Computed values

MnFeO3 (R3c) / DFT (PBEsol) (remark: not the ground state) / formation enthalpy: -1.5 eV per atom
rhombohedral LaCo2BiO6 (R32), in the LaTi2BiO6 lattice / HSE06 hybrid DFT / net magnetic moment μ: 0.4 μ_B/atom
hexagonal MoN (P63/mmc) / DFT (PBEsol) / volume per atom: 10 Å3/atom; vs observed: MoN (P63mc): volume 10.01 Å³/atom (diffraction)
cubic SrTe2 (Pa-3) / PBEsol0 / calculated band gap: 3.2 eV
wurtzite-derived orthorhombic ZnSnN2 (Pna21) / DFT (PBE) (remark: doubtful: the gap is so narrow that the bands may be crossed or inverted) / calculated band gap: 0.1 eV
rhombohedral VBO3 (R-3c), in the AlBO3 lattice / HSE06 hybrid DFT / net magnetic moment μ: 0.4 μ_B/atom; vs observed: unstrained VBO3 (R-3c): net moment 0.362 μB/atom (from static magnetisation)
PtAg2Cu3 (P4mm) / PET-OMat-S (machine-learned potential) / formation enthalpy: 0.0 eV per atom
cubic ordered Sn0.25Si0.75C (P-43m), -0.5% isotropic strain within the (111) plane / PBE0@PBE / calculated direct gap Eg,dir: 3.142 eV
tetragonal Hf5SiN8 (I-4) / PET-MAD-S 1.6 (machine-learned potential) / volume per atom: 13 Å3/atom
MnFePdNi5 (Immm), +1.2% biaxial strain in the (010) plane / MACE-MPA-0 (machine-learned potential) / strain energy per atom: 3.953 meV/atom / avg. in-plane stress (+ = tension): 4.336 GPa
tetragonal Sr2HfSnO6 (I4/m) / r2SCAN meta-GGA / me*: 0.39 m₀
monoclinic Hf4ZrW3C8 (Cm), +1.2% isotropic strain within the (001) plane / r2SCAN meta-GGA / calculated band gap: 0.0 eV
Ta5ZrC3Si3 (Cm) / DFT (PBE) (remark: doubtful: it includes the strain energy of another functional's geometry) / formation enthalpy: -0.5 eV per atom
pyrargyrite (Ag3SbS3) (R3c), pressure: 2 GPa / r2SCAN meta-GGA / reciprocal of the direction-averaged inverse hole effective mass: 0.437 m₀
monoclinic YScO3 (P2/m), -0.5% isotropic strain within the (001) plane / DFT (PBE) / me*: 1.06 m₀
orthorhombic ordered Ge0.5Sn0.5O2 (Cmmm), -3% axial strain in the [010] direction / DFT-LDA / strain energy per atom: 13.73 meV/atom / applied uniaxial stress (σ > 0 for tension): -14.55 GPa
cubic MgF2 (Pa-3) / GW (G₀W₀@PBEsol) / calculated direct gap Eg,dir: 11.19 eV; vs observed: MgF2 (P42/mnm): band gap 12.0 eV
zinc-blende InSb (F-43m) / r2SCAN meta-GGA (remark: doubtful: so small a gap may close between the k-points) / calculated band gap: 0.0 eV; vs observed: band gap 0.23 eV (zinc blende, literature experimental data extrapolated to 0 K)
Al2AsSb (P3m1) / WC / reciprocal of the direction-averaged inverse hole effective mass: 0.216 m₀ / VRH shear modulus G: 32.05 GPa / Hill Young's modulus EH: 81.66 GPa / elastic constant C11: 107.1 GPa / elastic constant C12: 40.87 GPa
monoclinic ordered Ga0.5Al1.5Se3 (Cm) / DFT (PBEsol) / me*: 0.17 m₀
YScIn2N4 (Cm) / SevenNet-0 (machine-learned potential) / VRH shear modulus G: 75.66 GPa / Hill Young's modulus EH: 195.5 GPa / ν_VRH: 0.292 / longitudinal sound speed in the polycrystalline material: 6.229 km s⁻¹ / transverse acoustic velocity vT in polycrystalline form: 3.377 km s⁻¹ / ΘD (elastic): 475.6 K
monoclinic Ni3Ag3Sn2 (Pm), +3.6% isotropic strain within the (001) plane / WC / density of states within about 0.2 eV of the Fermi energy: 0.441 states/eV per atom / strain energy per atom: 18.13 meV/atom / avg. in-plane stress (+ = tension): 4.672 GPa
orthorhombic TiVGe2Si2 (F222), in the TiTaGe2Si2 lattice / r2SCAN meta-GGA / ⟨dNN⟩: 2.588 Å / average distance from the V site to its 10 nearest neighbors: 2.738 Å
orthorhombic ordered Ta0.5Nb0.5P (Imm2), -3% isotropic strain within the (010) plane / r2SCAN meta-GGA / volume per atom: 15 Å3/atom